Formula	Symmetry	System	Functional	Remark	Result	measured
Ti4Al3	P6/mmm	-	r2SCAN	-	computed band gap 0.00 eV	-
BaB2SiTe6	P1	on the lattice of BaB2SiSe6	r2SCAN	without LO-TO splitting	highest Γ-point phonon frequency 639 cm⁻¹	-
LaTlSe2	R-3m	-	r2SCAN	-	electron effective mass m* 1.30 m₀	-
KInSiGeO6	C2	-	r2SCAN+D3(BJ)	-	electron effective mass m* 0.39 m₀	-
TaCoSi	F-43m	-	SevenNet-0 (machine-learned potential)	-	ω_max(Γ) of the simulation cell 316.6 cm⁻¹	-
InAlS3	R3c	uniaxially strained by -4.5% along [0001]	r2SCAN	-	elastic strain energy 15.57 meV atom⁻¹; stress along the uniaxial loading direction (positive for tension) -5.592 GPa	-
NaLiH4O2BrI	Pm	under 2 GPa	DD-r2SCANH	-	computed minimum direct band gap 6.741 eV	-
Y2NiCuC	P4/mmm	-	MACE-MPA-0 (machine-learned potential)	without LO-TO splitting	highest Γ-point phonon frequency 802 cm⁻¹	-
Rb2HgBr3Cl	Cm	-	r2SCAN	-	formation energy from the elements -1.52 eV atom⁻¹	-
Ta3NbHf2C6	P3m1	on the lattice of Ta3NbTi2C6	r2SCAN	-	bulk resistivity at room temperature 18.9 micro-ohm cm	-
Ti4SiN3	R-3m	-	PBEsol	-	formation energy from the elements -1.60 eV atom⁻¹	-
Te3Se5O18	R3	-	rVV10	-	arithmetic mean of the Voigt and Reuss shear moduli 21.54 GPa; Hill Young's modulus EH 55.27 GPa; ω_max(Γ) of the simulation cell 693.5 cm⁻¹; mixing energy relative to Te4O9 and Se4O9 in the R-3 structure 38.72 meV atom⁻¹; Poisson's ratio (Hill) 0.283	-
TaNi2In	Fm-3m	-	MN12-SX	-	computed band gap 0.00 eV	-
Zr2Ir	I4/mmm	-	LDA	-	formation energy from the elements -0.64 eV atom⁻¹	-
Li2H6PtO6	P-3	-1.5% (0001) biaxial strain	r2SCAN+D3(BJ)	without LO-TO splitting	highest Γ-point phonon frequency 3573 cm⁻¹	-
In4Bi3Sb	P-43m	-	PET-OMAD-S (machine-learned potential)	-	bulk modulus B 38 GPa	-
YRhNi2	C2/m	-	PBEsol	-	atomic volume 14.5 Å3/atom	-
Cd3ZnTe4	Amm2	+3% [100] uniaxial strain, lateral dimensions fixed	PBEsol	without LO-TO splitting	highest Γ-point phonon frequency 160 cm⁻¹	-
As2S2Te	R3m	-	r2SCAN+rVV10	-	atomic volume 22.7 Å3/atom	-
MgCd3Te4	R3m	-	PET-OMAD-S+D3(BJ) (machine-learned potential)	-	formation energy from the elements -0.39 eV atom⁻¹	-
Ti4IrAu	P4/mmm	-	r2SCAN	-	atomic volume 16.2 Å3/atom	-
LiAuMoO4	I-4	-	SevenNet-0 (machine-learned potential)	without LO-TO splitting	highest Γ-point phonon frequency 784 cm⁻¹	-
beta-cristobalite SiO2	I-42d	+4.5% biaxial strain in (110), no Poisson relaxation	PBEsol	without LO-TO splitting	highest Γ-point phonon frequency 1126 cm⁻¹	unstrained SiO2 (rutile (stishovite), P42/mnm): highest zone-centre phonon 967 cm⁻¹ (Raman scattering)
Ca6Se4S	C2	-	PBEsol	-	atomic volume 26.5 Å3/atom	-